GLLB-SC run on orthorhombic germanium monosulfide (Pnma, orthorhombic), uniaxially strained by +2% along [001], zero transverse strain (remark: doubtful) finished: directionally averaged hole effective mass (harmonic mean) = 0.563 m₀ [expt.: unstrained GeS (orthorhombic layered, Pnma): hole mass = 2.44 m_e (along c, 77 K, ARPES)]
PBEsol run on cubic perovskite strontium titanate, under an applied pressure of 6 GPa finished: lowest Γ-point phonon frequency excluding acoustic modes (imaginary reported as negative) = 87.15 cm^-1, mean clamped-ion dielectric constant = 6.307, n_avg (long-wavelength limit, mean over directions) = 2.511, double refraction (ne − no) = 0.000 [expt.: SrTiO3 (Pm-3m) at ambient pressure: electronic permittivity = 6.1 (refractive index squared), refractive index = 2.417 (at 580 nm); SrTiO3 (phase not stated) at ambient pressure: size of the birefringence = 0.0024 (single crystal, fully 18O-substituted, approximate low-temperature maximum, under 1.40 kV/cm along [110], rotating analyzer)]
SevenNet-0 (machine-learned potential) run on Ba2TiNbO6 (P-3m1, trigonal) finished: bulk modulus B = 79 GPa
PBE run on Zr6Ni16Ga6Ge (Fm-3m, cubic) finished: lattice parameter a = 11.68 Å
PW91 run on CdAg3 (I4/mmm, tetragonal) finished: D(E) averaged from about 0.2 eV below to about 0.2 eV above EF = 0.271 states/eV per atom, mean Fermi speed = 13.97 10⁵ m/s
PET-OMAD-S (machine-learned potential) run on HfTi2V3N6 (C2/m, monoclinic), -1% [001] uniaxial strain finished: elastic strain energy = 1.527 meV/atom, uniaxial stress (tension positive) = -5.365 GPa
HSE06 run on In4NPAs2 (Cm, monoclinic) (remark: doubtful: it includes the strain energy of another functional's geometry) finished: total energy with respect to the Pm configuration with 62% unlike-atom pairs = 13.78 meV/atom
PBE run on Mg17La2Co4 (I-42m, tetragonal) finished: lattice parameter a = 9.821 Å, lattice parameter c = 9.928 Å
PBEsol run on CsLiPb2Br6 (P4/mmm, tetragonal) finished: ΔHf = -1.17 eV/atom
PBEsol run on monoclinic nickel diphosphide (C2/c, monoclinic), (100)-plane biaxial strain: +1.6%, cell clamped out of plane finished: lowest Γ-point phonon frequency excluding acoustic modes (imaginary reported as negative) = 104.3 cm^-1
r²SCAN+rVV10 run on SnSi4C3Ge2 (R3m, rhombohedral) finished: lattice parameter a = 3.141 Å, lattice parameter c = 52.08 Å, ρ = 4.617 g/cm³, average nearest-neighbor distance = 2.077 Å
PBE run on SrMgHfZrO6 (Pmm2) finished: theoretical minimum direct energy gap = 3.319 eV
PBE run on TiHfSi (P63/mmc), +2.4% biaxial strain in the (0001) plane (remark: doubtful) finished: D(E) averaged from about 0.2 eV below to about 0.2 eV above EF = 0.390 states/eV per atom
PBE+D3(BJ) run on LiMo3Te6 (P-3m1, trigonal) finished: ρ = 7.733 g/cm³, average nearest-neighbor distance = 2.744 Å, lattice parameter a = 3.489 Å, lattice parameter c = 21.59 Å, average Te-site bond length (first coordination sphere) = 2.760 Å
PBE run on magnesium germanium nitride (P2_1/c, monoclinic), -2% (010) biaxial strain finished: average volume per atom = 12.7 A^3/atom
PBE run on FeBiAsS (P4/nmm, tetragonal) finished: theoretical VBM–CBM gap = 0.00 eV
MACE-MPA-0 (machine-learned potential) run on CoCuPt (P6_3/mmc, hexagonal) finished: stiffness matrix element C44 = 14.87 GPa
r²SCAN run on WHfSSe3 (P3m1, trigonal) (remark: doubtful: it includes the strain energy of another functional's geometry) finished: ΔHf = -0.99 eV/atom
LDA (VWN) run on NbW (Cmmm, orthorhombic), under an applied pressure of 12 GPa finished: theoretical VBM–CBM gap = 0.00 eV
SevenNet-0 (machine-learned potential) run on HfZrNbN3 (Imm2), +0.75% biaxial strain in the (100) plane finished: average volume per atom = 11.8 A^3/atom
HSE06 run on chromium(III) chloride, two-dimensional crystal, +3% in-plane biaxial strain finished: net spin moment = 0.75 μB per atom
r²SCAN0 run on Li4PCl (R-3m, rhombohedral), -1% (0001) biaxial strain finished: theoretical minimum direct energy gap = 2.378 eV
LAK run on AuAg3 (Pm-3m), on the lattice of AuZn3 finished: D(E) averaged from about 0.2 eV below to about 0.2 eV above EF = 0.256 states/eV per atom
PBE+D3 run on germanium diselenide, two-dimensional crystal (remark: without LO-TO splitting) finished: ω_max(Γ) = 281 cm^-1